DFT results

* HfNbO4 (space group I41/a): GGA-PBE lattice parameter a 5.090 Å, cell length c 10.44 Å, theoretical density 8.240 g cm⁻³, average nearest-neighbor distance ⟨d_NN⟩ 2.005 Å, smallest interatomic separation 1.979 Å
* CuInSe2 (space group P3m1), (11-20) surface plane, film thickness 6.1 Å: GGA-PBE calculated bandgap 0.65 eV; vs experiment: bulk CuInSe2 (tetragonal, I-42d): band gap 1.01 eV (direct)
* ordered Ga0.2Al0.8P0.2As0.8 (space group R3m): PET-OMAD-S (machine-learned potential) average volume per atom 22.3 Å³/atom
* K2Au3 (space group Immm): r²SCAN density of electronic states g(E) within roughly 0.2 eV on either side of the Fermi level 0.196 states/eV per atom
* TaMoS4 (space group P-3m1), neutral S-site vacancy (VS) (site 1 of 4), relative to the pure elements, supercell of 36 atoms: PBE+D3(BJ) E_f 3.22 eV
* Ni2MnGa, (100) surface slab, approximately 8 Å in thickness, {110}-oriented in the parent tetragonal frame, tungsten in place of the outermost manganese: GGA-PBEsol vacuum work function 4.81 eV
* FeNi6 (space group R-3m), substitutional Mn on the Ni site (MnNi) (site 1 of 3), x_Mn = 4.17%: GGA-PBE density of electronic states g(E) within roughly 0.4 eV on either side of the Fermi level 1.340 states/eV per atom, spin polarization near the Fermi level -55.52 %, total spin magnetic moment of the cell 27.77 Bohr magnetons, maximum spin magnetic moment on a single atom 3.071 Bohr magnetons
* YCuAs2 (space group P4/nmm): r²SCAN average volume per atom 18.7 Å³/atom; vs experiment: volume 18.67 Å³/atom (293 K, diffraction)
* Ni4Mn3Al (space group Im-3m), neutral Ni-site vacancy (VNi), relative to the pure elements, supercell of 32 atoms: MACE-MPA-0 (machine-learned potential) E_f 1.42 eV
* NaCu2 (space group Fd-3m), substitutional Zr on the Na site (ZrNa), 1 out of 8: GGA-PBEsol substitution energy -0.42 eV
* CdCr2S4 (space group I41/amd): DFT-LDA (remark: doubtful: the moment doesn't fit the electron count, so bands are partly filled on this k-mesh) maximum spin magnetic moment on a single atom 2.651 Bohr magnetons; vs experiment: CdCr2S4 (normal cubic spinel, Fd-3m): ordered moment 3 μB (single crystal, for Cr, 2 K, SQUID magnetometry)
* MgSn5O6 (space group Cm), neutral O-site vacancy (VO) (site 2 of 3), relative to the pure elements, supercell of 36 atoms: PBE+D3(BJ) E_f 4.26 eV